Computed values

Compound  Symmetry  Case  Functional  Result  lab value
Hf5ZrN5  C2/m  -  r2SCAN  magnetic moment per atom 0.00 μ_B/atom  -
NbTaC₂  R-3m, no. 166  -  PBEsol  calculated band gap 0.00 eV  -
MgZn2P2  P-3m1  temperature: 300  PBEsol  largest principal value of the PBEsol BTE lattice thermal conductivity tensor at 300 K 4.33 W m⁻¹ K⁻¹; average lattice thermal conductivity of the isotopically pure crystal at 300 K (BTE, PBEsol) 3.91 W m⁻¹ K⁻¹; proportion of heat-carrying phonon scattering caused by 4-phonon interactions at 300 K (Peierls-Boltzmann equation, DFT-PBEsol) 12.0 %; phonon mean free path at 50% cumulative lattice thermal conductivity at 300 K (BTE, PBEsol) 18.2 nm; phonon thermal conductivity in the a direction at 300 K from the BTE with PBEsol force constants 4.33 W m⁻¹ K⁻¹; b-axis lattice thermal conductivity κ_lat at 300 K (PBEsol, phonon BTE) 4.33 W m⁻¹ K⁻¹  -
AgPt₄Fe₃  P4/mmm, no. 123  -  r2SCAN  volume 14.5 Å^3/atom  -
Cu₂MgP₂O₈  P-1, no. 2  -  r2SCAN+U  volume 10.8 Å^3/atom  -
HfGe2  Cmcm  -  r2SCAN  volume 17.8 Å^3/atom  volume = 18.03 Å³/atom (diffraction)
Ga₄CdSrO₈  Imm2, no. 44  -  r2SCAN  modulus of rigidity (G) 39 GPa; Young's modulus of elasticity 104 GPa  -
Li4Hg3Pb  P4/mmm  -  r2SCAN+rVV10  ρ 9.36 g/cm^3; energy above the convex hull of competing phases 5 meV per atom; cohesive energy (E_coh) 1.83 eV atom⁻¹; total DOS at the Fermi energy 0.31 per eV per atom  -
LaHBr₂  P6₃/mmc, no. 194  -  r2SCAN's bands fitted to HSE06's (with spin-orbit coupling)  bandgap of the input band structure (HSE06 with SOC) 4.83 eV  -
SnSeS  P2₁/c, no. 14  -  r2SCAN+rVV10  incompressibility 14 GPa  -
Cu₂AgAsS₄  I-42m, no. 121  -  HSE06  magnetic moment per atom 0.00 μ_B/atom  -
RuBa₃NaO₆  R-3c, no. 167  -  HSE06 with independent particles  constringence from HSE06 hybrid-functional bands 9.8; electronic contribution to the relative permittivity from HSE06 bands at the independent-particle level 4.38; α_HSE06(193 nm) 56.60 per μm  -
AlB2-type yttrium diboride  -  -  r2SCAN  magnetic moment per atom 0.00 μ_B/atom  -
Ni₁₅Mn₂Y₂  R-3m, no. 166  -  r2SCAN  modulus of rigidity (G) 83 GPa; Young's modulus of elasticity 212 GPa  -
InGaN2  I-42d  -  HSE06+D3  formation energy per atom -0.30 eV atom⁻¹  -
InKTe₂  I4/mcm, no. 140  -  r2SCAN+rVV10  formation energy per atom -0.88 eV atom⁻¹  -